Within PBEsol, hexagonal TiTaRu$_{2}$ (P$\bar{6}$m2) (remark: without LO-TO splitting) is found to have a highest zone-center phonon of 254 cm-1. tetragonal Cd$_{2}$HgS$_{2}$Se (I$\bar{4}$m2) was studied in PET-MAD-S 1.6 (machine-learned potential) (remark: without LO-TO splitting), where its highest zone-center phonon equals 264 cm-1. trigonal ZrSi$_{2}$N$_{3}$ (P$\bar{3}$m1) was studied in PET-OMat-S (machine-learned potential) (remark: without LO-TO splitting), where its highest zone-center phonon equals 659 cm-1. Ir2RhAg (P3m1) was studied in PET-OMat-S (machine-learned potential) (remark: without LO-TO splitting), where its highest zone-center phonon equals 207 cm-1. Within r²SCAN, tetragonal Ag$_{2}$CuSn (I$\bar{4}$m2) (remark: without LO-TO splitting) is found to have a highest zone-center phonon of 157 cm-1. YTiSn (P4/nmm) was studied in PBEsol (remark: without LO-TO splitting), where its highest zone-center phonon equals 229 cm-1. As measured, unstrained KTaO3 (cubic perovskite, Pm-3m) has a highest zone-centre phonon of 838 cm⁻¹ (295 K, infrared reflectance). KTaO3 (Pm-3m) (+2% biaxial strain in the (001) plane) was studied in PBEsol (remark: without LO-TO splitting), where its highest zone-center phonon equals 535 cm-1. hexagonal AuInO$_{2}$ (P6$_{3}$/mmc) was studied in PBEsol (remark: without LO-TO splitting), where its highest zone-center phonon equals 659 cm-1. AlB2-type tantalum diboride (P6/mmm) was studied in PBE (remark: doubtful; without LO-TO splitting), where its highest zone-center phonon equals 801 cm-1. AlB2-type niobium diboride (P6/mmm) (+1% (11$\bar{2}$0) biaxial strain) was studied in CHGNet 0.3.0 (machine-learned potential) (remark: without LO-TO splitting), where its highest zone-center phonon equals 562 cm-1. In the lab, CuInS2 (I-42d) shows a highest zone-centre phonon of 328 cm⁻¹ (infrared spectroscopy). roquesite (copper indium disulfide) was studied in PET-OMAD-S (machine-learned potential) (remark: without LO-TO splitting), where its highest zone-center phonon equals 313 cm-1. Experiment gives TaP (I41md) a highest zone-centre phonon of 411 cm⁻¹ (single crystal, Raman at room temperature). Within PBEsol, tetragonal tantalum monophosphide (I4$_{1}$md) (remark: without LO-TO splitting) is found to have a highest zone-center phonon of 410 cm-1. Measurements on InSb (F-43m) find a highest zone-centre phonon of 179.6 cm⁻¹ (zincblende, 300 K, polarized micro-Raman). zinc-blende indium(III) antimonide (F$\bar{4}$3m) was studied in PBEsol (remark: without LO-TO splitting), where its highest zone-center phonon equals 173 cm-1. Within r²SCAN, B2 CoAl (Pm-3m) (at 12 GPa) (remark: without LO-TO splitting) is found to have a highest zone-center phonon of 383 cm-1. TaWC (P3m1) was studied in PBEsol (remark: without LO-TO splitting), where its highest zone-center phonon equals 682 cm-1. Measurements on GaAs (F-43m) at ambient pressure find a highest zone-centre phonon of 268.2 cm⁻¹ (far-infrared ellipsometry). cubic gallium(III) arsenide (at 2 GPa) was studied in PBEsol (remark: without LO-TO splitting), where its highest zone-center phonon equals 277 cm-1.